Compound, Space group, Functional, Result, measured
ordered AlAs0.5P0.5 (10-10) surface, #156, r2SCAN, specific surface energy 0.82 J/m², -
Pb2ScNbO6, R3, HSE06, calculated direct band gap 4.09 eV; calculated Eg^SOC 3.80 eV; crystallographic density Dx 7.89 g cm⁻³; energy above the convex hull of competing phases 28 meV/atom, "Pb2ScNbO6 (alloy, Pm-3m): band gap = 3.2 eV (optical absorption edge)"
Zn2Ni5SiB2, #127, r2SCAN, modulus of rigidity (G) 66 GPa; E-modulus 178 GPa, -
HfSb2O5 (111) surface, #60, r2SCAN, specific surface energy 0.38 J/m², -